rev-vdW-DF2 predicts that HfZrSn$_{2}$S$_{8}$ (No. 6) has a formation enthalpy of -1.09 eV atom⁻¹.
MACE-MPA-0+D3(BJ) (machine-learned potential) predicts that KRbSn2O3 (R-3m) has a formation enthalpy of -1.62 eV atom⁻¹.
rev-vdW-DF2 gives TaW$_{3}$S$_{6}$Te$_{2}$ (No. 156) a formation enthalpy of -0.73 eV atom⁻¹.
PET-OMAD-S (machine-learned potential) predicts that 1T-PtSe2 (P-3m1) (remark: doubtful: it includes the strain energy of another functional's geometry) has a formation enthalpy of -0.41 eV atom⁻¹.
DFT (LDA) predicts that HfTa$_{3}$Se$_{3}$O$_{5}$ (No. 25) (remark: doubtful: it includes the strain energy of another functional's geometry) has a formation enthalpy of -2.26 eV atom⁻¹.
DFT-PBE gives WIrO$_{4}$ (No. 65) (remark: doubtful: it includes the strain energy of another functional's geometry) a formation enthalpy of -1.34 eV atom⁻¹.
MACE-MPA-0 (machine-learned potential) gives NaBaP (No. 189) a formation enthalpy of -0.79 eV atom⁻¹.
MACE-MPA-0 (machine-learned potential) gives HfSn$_{2}$GeSi$_{2}$N$_{8}$ (No. 6) a formation enthalpy of -0.51 eV atom⁻¹.
PET-OMAD-S (machine-learned potential) predicts that Al$_{4}$GaAsSb$_{4}$ (No. 8) has a formation enthalpy of -0.16 eV atom⁻¹.
DFT-PBE gives B2 NiAl (Pm-3m) a formation enthalpy of -0.64 eV atom⁻¹. Measurements on it find a formation enthalpy of -132.6 kJ/mol (solution calorimetry).
PBE+D3(BJ) predicts that Na$_{3}$S$_{2}$O (No. 143) (remark: doubtful: it includes the strain energy of another functional's geometry) has a formation enthalpy of -1.06 eV atom⁻¹.
BLYP predicts that Ta4NbVN6 (P3) has a formation enthalpy of -1.30 eV atom⁻¹.